Simulation summary

Within GGA-PBEsol, CaMg3 (Fm-3m) is found to have a density of states within about 0.2 eV of the Fermi level of 0.558 states/eV per atom and a mean Fermi velocity of 6.361 10⁵ m/s.
Within PET-MAD-S 1.6 (machine-learned potential), IrPtSi2 (P21/m) (+0.5% biaxial strain in the (010) plane) is found to have a volume of 14.8 Å³ per atom.
Hf3VC2N2 (P3m1) was studied in r2SCAN meta-GGA, where its density of states within about 0.2 eV of the Fermi level equals 0.661 states/eV per atom.
Within GGA-PBE, CoRu (R-3m, rhombohedral) (at the lattice parameters of CoFe) is found to have a net moment of 0.00 μB per atom.
Ca2TiMoO6 (P4/mmm, tetragonal) was studied in HSE03, where its computed band gap equals 0.00 eV.
cubic KCdF3 was studied in SevenNet-0 (machine-learned potential), where its bulk modulus equals 53 GPa.
Within GGA-PBEsol, CoCu (Cmmm, orthorhombic) is found to have a net moment of 0.77 μB per atom.
Within HSE06 hybrid DFT, MnSnTa2O8 (C2/m) (spins alternating (110) planes) is found to have a computed band gap of 3.10 eV.
RuCo5 (Amm2, orthorhombic) (biaxially strained by +3% in the (100) plane, cell otherwise fixed) was studied in GGA-PBEsol, where its density of states within about 0.2 eV of the Fermi level equals 1.162 states/eV per atom, its spin polarisation near the Fermi level equals -18.63 %, its largest spin moment on one atom equals 1.724 μB and its mean in-plane stress, positive in tension equals 15.33 GPa.
Within GGA-PBEsol, MgZnO2 (P-3m1) (-2.4% uniaxial strain along [11-20]) is found to have a computed band gap of 1.88 eV. Experiment gives MgZnO2 (alloy, P63mc) a band gap of 4.5 eV (film).
GaB3SbAs3 (R3m) (Cm order with 50% unlike pairs) was studied in GGA-PBEsol, where its lattice constant a equals 7.242 Å, its lattice constant c equals 8.894 Å, its density equals 5.521 g/cm³ and its mean distance to the nearest neighbour equals 2.180 Å.
ordered W0.5Mo0.5S1.75Se0.25 (Pm, monoclinic) (biaxially strained by -1.6% in the (001) plane) was studied in PBE+D3(BJ), where its computed smallest direct gap equals 1.220 eV.
W3Ti2 (I4/mmm, tetragonal) was studied in GGA-PBE, where its density of states within about 0.2 eV of the Fermi level equals 1.173 states/eV per atom.
Ce2BiAlO6 (P4/mmm) was studied in MACE-MPA-0 (machine-learned potential), where its energy of formation equals -2.40 eV per atom.
Within GGA-PBE, Ge3Hf3N8 (Imm2) is found to have a volume of 12.2 Å³ per atom.
ordered Hg0.5Zn0.5S0.5Te0.5 (Pmm2, orthorhombic) (biaxially strained by +1.6% in the (001) plane) was studied in PET-OMat-S+D3(BJ) (machine-learned potential) (remark: without LO-TO splitting), where its top optical phonon equals 236 cm⁻¹.